[PET-OMat-S (machine-learned potential)] monoclinic PtNiGeSi in Pm, biaxially strained by +1.5% in the (001) plane: volume per atom = 14.7 A^3/atom
[PBEsol] mu-Nb₇Co₆: volume per atom = 13.8 A^3/atom
[PBEsol] tetragonal Yb₂SO in P4/mmm, biaxially strained by -1% in the (001) plane: volume per atom = 17.2 A^3/atom
[PBE+U] orthorhombic Ag₂FeSi₂O₆ in Fdd2: volume per atom = 14.3 A^3/atom
[PET-OMat-S (machine-learned potential)] orthorhombic WC in Cmcm: volume per atom = 11.7 A^3/atom; vs measured: WC (P-6m2): volume 10.38 Å³/atom (300 K, diffraction)
[r2SCAN] Ca3LaGe8 in P-4m2, +0.5% biaxial strain in the (100) plane: volume per atom = 23.7 A^3/atom
[vdW-DF-C09] trigonal CaCdZnS₃ in P3m1: volume per atom = 24.8 A^3/atom
[PBEsol] trigonal Ta₃Mo₂CrN₆ in P3m1, biaxially strained by +1% in the (0001) plane: volume per atom = 10.0 A^3/atom
[PBE] orthorhombic CuGaAsCl in I2₁2₁2₁, at 2 GPa: volume per atom = 22.0 A^3/atom
[GFN1-xTB (tight binding)] trigonal B₃AlN₂As₂ in P3m1: volume per atom = 11.1 A^3/atom
[PBEsol] cubic ZrPtSi in F-43m: volume per atom = 18.6 A^3/atom; vs measured: ZrPtSi (Pnma): volume 16.17 Å³/atom (295 K, diffraction)
[GFN1-xTB (tight binding)] B3 AgBr: volume per atom = 31.6 A^3/atom; vs measured: AgBr (Fm-3m): volume 24.04 Å³/atom (diffraction)
[Stillinger-Weber (force field)] Cd4SSeTe2 in P3m1, P3m1 order with 40% unlike pairs: volume per atom = 29.9 A^3/atom
[GFN1-xTB (tight binding)] tetragonal Al₄PSbAs₂ in I-4, biaxially strained by +1.6% in the (110) plane: volume per atom = 22.8 A^3/atom
[PBEsol] monoclinic In₂GaAl₃N₆ in Cm, +0.8% uniaxial deformation along [010]: volume per atom = 12.2 A^3/atom
[PET-OMAD-S (machine-learned potential)] monoclinic ScAlN₂ in C2/m: volume per atom = 11.4 A^3/atom
[MEAM (force field)] cubic PdNi₃ in Fm-3m, at 12 GPa: volume per atom = 11.4 A^3/atom
[PBE] cubic MnZr₂Al in Fm-3m: volume per atom = 17.9 A^3/atom
[PBE] LiCaAlF₆ (LiCAF): volume per atom = 12.1 A^3/atom; vs measured: volume 11.63 Å³/atom (diffraction)
[PET-OMat-S (machine-learned potential)] Ni3Sn2Sb2 in C2/m: volume per atom = 18.5 A^3/atom
[PBE] orthorhombic TiVSi₄ in F222, at 6 GPa: volume per atom = 13.0 A^3/atom
[PBE+U] orthorhombic TbEu₂Co₃Pb in Cmcm: volume per atom = 23.2 A^3/atom
[PET-MAD-S 1.6 (machine-learned potential)] SnSi5 in P21/m, +1% biaxial strain in the (001) plane: volume per atom = 22.6 A^3/atom
[MACE-MPA-0 (machine-learned potential)] Li2MnNbO4 in Imma: volume per atom = 10.5 A^3/atom